With PBEsol+D4+SOC, we obtain for AsB₄PSb₂ (No. 25) an energy of formation of 0.15 eV per atom. Calculations on LiO₄RbW (No. 82) (-1.2% uniaxial strain along [001]) with DFT (PBEsol) yield a lowest optical phonon at the zone centre (negative if imaginary) of 71.89 cm⁻¹. With SevenNet-0 (machine-learned potential), we obtain for F₆NaPtRb (No. 149) a shear modulus (Hill average) of 8.12 GPa, a Young's modulus (Hill average) of 21.45 GPa, an elastic constant C11 of 35.53 GPa, an elastic constant C12 of 20.24 GPa, an elastic constant C13 of 12.51 GPa and an elastic constant C33 of 24.83 GPa. With DFT (PBEsol), we obtain for BaSrSeTe (R3m) an energy of formation of -1.90 eV per atom. Calculations on ZnS (P3m1) (-1% biaxial strain in the (10-10) plane) with DD-r2SCANH yield a calculated band gap of 3.94 eV. In experiments on unstrained ZnS (zincblende, F-43m), the band gap is 3.8 eV (direct). With SG4, we obtain for F₆Na₂Sn (No. 162) a bulk modulus of 40 GPa. With DFT-LDA, we obtain for CaNaP (No. 189) an elastic Debye temperature of 455.3 K. With BLYP, we obtain for AgCs₂F₆Rh (No. 225) a mean electron mass of 0.91 electron masses. Calculations on monoclinic GaTe (+1.5% uniaxial strain along [010]) with r2SCAN+D3(BJ) yield a lowest optical phonon at the zone centre (negative if imaginary) of 40.82 cm⁻¹. With DFT (PBEsol), we obtain for HLuO (No. 166) an elastic Debye temperature of 384.2 K. Calculations on I₃KLi₂ (No. 115) (at 4 GPa) with r2SCAN meta-GGA yield a lowest optical phonon at the zone centre (negative if imaginary) of 30.15 cm⁻¹, a mean electronic relative permittivity of 3.379, a long-wavelength refractive index (mean over directions) of 1.838 and a birefringence (extraordinary less ordinary index) of 0.015. Calculations on MgRb₂Se₄Sn (No. 82) with r2SCAN meta-GGA yield an energy of formation of -1.16 eV per atom. Calculations on AgNi2Ga (P4/mmm) (on the lattice of PdNi2Ga) with PBEsol+DMFT yield a largest lasting moment of a d shell in the paramagnet of 0.084 μB, a largest instantaneous moment of a d shell of 0.982 μB and a mass enhancement of the quasiparticles of 1.476. With DFT-LDA, we obtain for BaSrIn2 (P4/mmm) an energy of formation of -0.56 eV per atom. With HSE03, we obtain for Cu₂S₃Sn (No. 44) (at 12 GPa) (remark: without LO-TO splitting) a top optical phonon of 421 cm⁻¹. With r2SCAN meta-GGA, we obtain for Ba₄Zn (No. 87) a volume of 51.0 Å³ per atom. Calculations on CsI₈Rb₃ (No. 8) with rev-vdW-DF2 yield a volume of 52.3 Å³ per atom. Calculations on OScY₃ (No. 221) with WC yield an energy of formation of -1.23 eV per atom. With DFT (PBEsol), we obtain for CaCoGe₂Mn (No. 119) (+0.5% biaxial strain in the (001) plane) a volume of 16.3 Å³ per atom. Calculations on alpha-SSn (+2% biaxial strain in the (100) plane) with DFT-LDA (remark: doubtful: the result may owe much to the strain of another method's geometry) yield a calculated smallest direct gap of 1.193 eV. As measured, unstrained SSn (Pnma) has a smallest direct gap of 1.23 eV (20 K, photoreflectance). With DD-r2SCANH, we obtain for In3AlS6 (Cm) (+3.6% shear strain between [100] and [010]) (remark: doubtful: the cells may differ in a second way, such as a distortion that only some of them made, so their differences needn't come from the stated change) a calculated smallest direct gap of 2.321 eV. With r2SCAN meta-GGA, we obtain for MoNbSe₃Te (No. 156) (-3% biaxial strain in the (0001) plane) a density of states within about 0.2 eV of the Fermi level of 0.562 states/eV per atom. Calculations on Br₄Ca₃Cl₄Sr (No. 8) with r2SCAN meta-GGA yield a volume of 29.5 Å³ per atom. With WC, we obtain for GaLiSe₄Zn₂ (No. 121) a calculated smallest direct gap of 1.707 eV.